First-principles data

| Compound | Symmetry | System | Method | Remark | Result | measured |
|---|---|---|---|---|---|---|
| MgZn3Te4 | P-43m | -1.5% biaxial strain in the (110) plane | DFT (PBEsol) | - | lowest optical phonon at the zone centre (negative if imaginary) 48.59 cm⁻¹; mean electronic relative permittivity 8.097; long-wavelength refractive index (mean over directions) 2.846 | - |
| ordered CsBa₀.₂₅Sr₀.₇₅Bi | I4̄2m, no. 121 | +0.8% biaxial strain in the (001) plane | PET-OMat-S (machine-learned potential) | without LO-TO splitting | top optical phonon 124 cm-1 | - |
| TaVCo₂Sb₂ | P4̄m2, no. 115 | - | TM | - | energy of formation -0.2 eV/atom | - |
| CdHgZn4Te6 | P3m1 | - | DSH+SOC | - | calculated band gap 1.2 eV | - |
| Rb₂OsO₂F₄ | C2/m, no. 12 | +0.75% shear strain between [010] and [100] | DFT (r2SCAN) | - | mean distance to the nearest neighbour 2.114 Å; shortest distance from Rb to its first shell of neighbours 2.942 Å; longest distance from Rb to its first shell of neighbours 3.273 Å | - |
| BaMg₈As₆ | R3̄, no. 148 | - | DFT (PBEsol) | - | mean electron mass 0.09 m_e | - |
| ordered CsK₀.₅Rb₀.₅Se₀.₇₅S₀.₂₅ | Fmm2, no. 42 | - | r²SCAN+rVV10+SOC | doubtful: it includes the strain energy of another functional's geometry | energy of mixing from Cs2KRbS2 and Cs2KRbSe2 in the P-4m2 structure 1.514 meV/atom | - |
| MnP-type ZrTe | - | - | OFR2 | - | density of states within about 0.4 eV of the Fermi level 0.469 states/eV per atom | - |
| Sr₂IrPtGe₆ | Amm2, no. 38 | - | SG4 | - | volume 20 Å³/atom | - |
| Co₂InGe₂ | P3̄m1, no. 164 | - | hybrid DFT (HSE06) | - | volume 15 Å³/atom | - |
| 1T-HfS₂ | - | - | PET-OMAD-S+D3(BJ) (machine-learned potential) | - | mean lattice thermal conductivity at 300 K 12.27 W/(m K); lattice thermal conductivity across the c axis at 300 K 16.48 W/(m K); lattice thermal conductivity along the c axis at 300 K 3.842 W/(m K); mean lattice thermal conductivity at 300 K with a single isotope of each element 12.38 W/(m K) | - |
| ScSn | Cmcm, no. 63 | - | PET-OMat-S (machine-learned potential) | without LO-TO splitting | top optical phonon 224 cm-1 | - |
| SO₂ | Ima2, no. 46 | - | DFT (PBEsol) | without LO-TO splitting | top optical phonon 1290 cm-1 | SO2 (Aea2): highest zone-centre phonon = 1322 cm⁻¹ (infrared absorption) |
| Rh₅Pb₃ | Cmmm, no. 65 | - | AM05 | - | density of states within about 0.2 eV of the Fermi level 0.626 states/eV per atom | - |
| CuInS2 | R3m | - | DFT (r2SCAN) | - | lowest optical phonon at the zone centre (negative if imaginary) 44.19 cm⁻¹ | - |
| AgSn₂ | Pnnm, no. 58 | - | rev-vdW-DF2 | - | density of states within about 0.2 eV of the Fermi level 0.390 states/eV per atom | - |